PBE predicts that NbTi3O8 (space group C2/m) (+1.2% uniaxial strain along [100]) has a net magnetization of 0.04 μB/atom.
LDA gives PdAg7 (space group Pmm2) a calculated band gap E_g of 0.00 eV.
PBE predicts that ZrSi2O6 (space group #21) has a mean atomic volume of 17.4 A^3/atom.
r2SCAN+rVV10+SOC gives Pb2Cs2Cl3Br3 (space group #115) (remark: doubtful: it includes the strain energy of another functional's geometry) a formation energy of -1.66 eV atom⁻¹.
PBE predicts that ZnGeN2 (space group #160) (-1.6% biaxial strain in the (0001) plane) has a strain energy E_s of 6.538 meV/atom and a mean biaxial stress (tension positive) of -5.515 GPa.
SCAN predicts that SnAl2SrO6 (space group #155) has a calculated minimum direct band gap of 1.064 eV.
HSE06 predicts that Sn5Si3 (space group #215) has a calculated minimum direct band gap of 0.412 eV.
PBE gives Mo2Ta (space group #69) a polycrystalline Poisson's ratio ν (Hill average) of 0.318, an aggregate compressional wave velocity V_P of 5.452 km/s, a polycrystalline transverse sound velocity of 2.815 km/s and a Debye temperature from elastic wave velocities of 368.4 K.
PBEsol gives NbTaAs2 (space group #6) a mean atomic volume of 19.6 A^3/atom.
PBE+U predicts that SnV2MnO6 (space group #11) has a formation energy of -2.24 eV atom⁻¹.
rigid-ion Morse (force field) predicts that rutile GeO2 (space group #136) (-0.75% uniaxial strain along [001]) has a strain energy E_s of 0.787 meV/atom and a stress along the uniaxial loading direction (positive for tension) of -3.597 GPa.
PBE predicts that InScY6N8 (space group #12) (+2.25% uniaxial strain along [001]) has an a-axis lattice constant of 22.23 Å, a lattice constant b of 3.407 Å, a unit-cell parameter c of 6.080 Å, a density ρ of 5.840 g/cc, a mean distance to the closest neighbouring atom of 2.393 Å and a minimum first-shell distance around Y of 2.383 Å.
r2SCAN predicts that TiTaNbRu3 (space group Amm2) (-1.2% biaxial strain in the (010) plane) has a first-shell Ti bond distance (max.) of 2.701 Å and an ε_⊥ (normal to the (010) plane) of 1.206 %.
PET-OMat-S (machine-learned potential) predicts that Ru2HfN3 (space group #164) has a formation energy of -0.26 eV atom⁻¹.
LDA gives Sn3SiO8 (space group #148) (remark: doubtful: it includes the strain energy of another functional's geometry) a formation energy of -2.14 eV atom⁻¹.
PBE+D4 predicts that rock salt BaS has a calculated minimum direct band gap of 2.246 eV. In the lab, it shows a smallest direct gap of 3.94 eV (NaCl type, single crystal, 2 K, direct gap at X point).
HSE06 predicts that GaIn3N4 (space group #156) (+0.5% biaxial strain in the (0001) plane) has a calculated band gap E_g of 1.00 eV.
r2SCAN predicts that a sheet of Bi2Br3I3 (+4.8% uniaxial strain in its plane, at right angles to a shortest lattice vector, other dimensions held) has a calculated minimum direct band gap of 3.038 eV.
PET-MAD-S 1.6 (machine-learned potential) gives rhombohedral Sb (space group R-3m) a mean atomic volume of 31.7 A^3/atom. Experiment gives it a volume of 29.99 Å³/atom (78 K, diffraction).
PBEsol gives fluorite-type SnO2 (space group Fm-3m) a mean atomic volume of 11.6 A^3/atom. Experiment gives SnO2 (P42/mnm) a volume of 11.97 Å³/atom (diffraction).
r2SCAN predicts that GaP (on the lattice of GaAs) has a calculated minimum direct band gap of 1.342 eV. Measurements on unstrained GaP (F-43m) find a smallest direct gap of 2.88 eV (0 K, optical absorption).
SevenNet-0 (machine-learned potential) gives Zn4HgS5 (space group #160) a mean atomic volume of 21.5 A^3/atom.
PBEsol gives ZnMgGe2O6 (space group #8) a m_e* of 0.29 m0.
MACE-MPA-0 (machine-learned potential) gives TaCe2PO8 (space group #8) (remark: without LO-TO splitting) a top zone-centre optical mode of 770 cm⁻¹.
GW (G0W0@PBE) gives rhombohedral Bi2Se3 (space group #166) a calculated band gap E_g of 0.40 eV. When it is measured, the band gap is 0.3 eV (298 K).
MACE-MPA-0 (machine-learned potential) gives Ru3CoHf2Si4 (space group #21) a mean atomic volume of 15.2 A^3/atom.
LDA gives ZnB4Sn (space group #47) (remark: doubtful: it includes the strain energy of another functional's geometry) a formation energy of 0.56 eV atom⁻¹.
LAK gives Pb3Tl (space group #225) (remark: doubtful) an average Fermi velocity of 9.934 10⁵ m/s.
PBEsol gives NiPt3Ge2Si2 (space group #6) a mean atomic volume of 14.9 A^3/atom.
LDA predicts that Ni3IrSi4 (space group #6) (remark: doubtful: it includes the strain energy of another functional's geometry) has a formation energy of -0.62 eV atom⁻¹.
PBE predicts that MoWTa (space group #42) (-1.5% biaxial strain in the (001) plane) has an average DOS within approximately ±0.2 eV of the Fermi level of 0.475 states/eV per atom, an average Fermi velocity of 7.852 10⁵ m/s, a strain energy E_s of 10.05 meV/atom and a mean biaxial stress (tension positive) of -6.394 GPa.
PBE+D3(BJ) gives rock-salt BaTe (space group Fm-3m) (+1.2% uniaxial strain along [001]) a calculated band gap E_g of 1.50 eV.